DFT results

formula  space group  theory  remark  atomic volume [A^3/atom]  experiment
rock-salt LiBr  Fm-3m  PBE  -  20.9  volume 20.81 Å³/atom (diffraction)
Al6Ca4O16W  I-43m, cubic  revTPSS  -  15.4  volume 14.85 Å³/atom (diffraction)
alpha-calcium metal  -  revTPSS  -  42.0  volume 43.63 Å³/atom (299 K, diffraction)
tetragonal Na3SbS4  P-421c  revPBE+D3  -  21.5  volume 23.39 Å³/atom (diffraction)
beta-brass (CuZn)  -  HSE06+D3  -  12.2  volume 12.77 Å³/atom (diffraction)
L12 Pd3Y  -  MACE-MPA-0 (a learned potential that was trained on PBE), at its own relaxed structure and not DFT's  -  18.1  volume 16.83 Å³/atom (diffraction)
CaMg2  P63/mmc, hexagonal  r²SCAN  -  28.3  volume 28.62 Å³/atom (diffraction)
BaNd2O10Ti3  P21/m, monoclinic  r²SCAN+D3  it relaxed far from the starting structure  13.0  volume 12.99 Å³/atom (diffraction)
CsInTe2  C2/c, monoclinic  AM05  -  44.1  volume 42.56 Å³/atom (293 K, diffraction)
Mn2Ta Laves phase  -  vdW-DF3-opt2  -  12.9  volume 13.26 Å³/atom (diffraction)
AlB2-type lutetium diboride  -  MACE-MPA-0 (a learned potential that was trained on PBE), at its own relaxed structure and not DFT's  -  11.2  volume 11.26 Å³/atom (diffraction)
B12Ga3IK3S12Sm  P6322, hexagonal  BLYP  -  22.6  volume 21.05 Å³/atom (293 K, diffraction)
paratellurite (tellurium(IV) oxide)  -  HSEsol  -  14.4  volume 14.66 Å³/atom (diffraction)
lithium zinc nitride (LiZnN)  F-43m, cubic  r²SCAN  -  9.6  volume 9.67 Å³/atom (diffraction)
C15 Co2Zr  Fd-3m, cubic  PBE0  -  15.3  volume 13.89 Å³/atom (diffraction)
natrotantite (Na2O11Ta4)  -  PBE  -  12.3  volume 11.92 Å³/atom (293 K, diffraction)
alpha-manganous sulfide  -  PBE+D3  D3 may have made this false  16.0  volume 17.82 Å³/atom (diffraction)
strontium tetraborate (SrB4O7)  Pmn21, orthorhombic  revPBE  -  8.8  volume 8.37 Å³/atom (diffraction)
Heusler Rh2MnSn  Fm-3m  MACE-MPA-0 (a learned potential that was trained on PBE), at its own relaxed structure and not DFT's  -  15.6  volume 15.20 Å³/atom (diffraction)
LiClO4  Pnma  r²SCAN  -  11.8  volume 11.91 Å³/atom (173 K, diffraction)
lawrencite (FeCl2)  R-3m  PBEsol  -  21.1  volume 21.91 Å³/atom (diffraction)
lithium trivanadate (LiV3O8)  P21/m, monoclinic  r²SCAN+D4  -  11.1  volume 11.48 Å³/atom (diffraction)
HfRh  Pm-3m, cubic  r²SCAN  -  17.1  volume 16.80 Å³/atom (diffraction)
CsS2Sb  P21/c, monoclinic  PBE  -  34.8  volume 32.64 Å³/atom (diffraction)
CdCl2-type cobaltous chloride  R-3m, rhombohedral  revPBE+D3  D3 may have made this false  20.0  volume 21.09 Å³/atom (diffraction)
zabuyelite (dilithium carbonate)  C2/c, monoclinic  BLYP  -  10.3  volume 9.74 Å³/atom (diffraction)
CsHgSe3Y  Cmcm, orthorhombic  revTPSS  -  31.6  volume 30.65 Å³/atom (153 K, diffraction)
rhombohedral Bi2Te3  R-3m  r²SCAN+rVV10  -  35.1  volume 33.87 Å³/atom (diffraction)
β-lithium metagallate  -  PBEsol  -  10.8  volume 10.75 Å³/atom (diffraction)
HgCdSBr  Cmmm  rVV10  -  28.3  -
FeSi-type OsSi  P213  optB88-vdW  -  14.0  volume 13.22 Å³/atom (diffraction)
skutterudite CeOs4P12  -  vdW-DF2  -  17.2  -